According to revPBE+D3, caesium nitrate-II has a calculated VBM–CBM gap of 3.40 eV.
At the r2SCAN+D4 level, malayaite (CaSnSiO<sub>5</sub>) shows a lattice parameter along the a axis of 6.669 Å, a unit-cell parameter b of 8.888 Å, a c-axis length of 7.147 Å and a unit cell parameter beta of 113.38 °. Experimentally, it has a = 6.668 Å (X-ray diffraction, on the paper's own axes).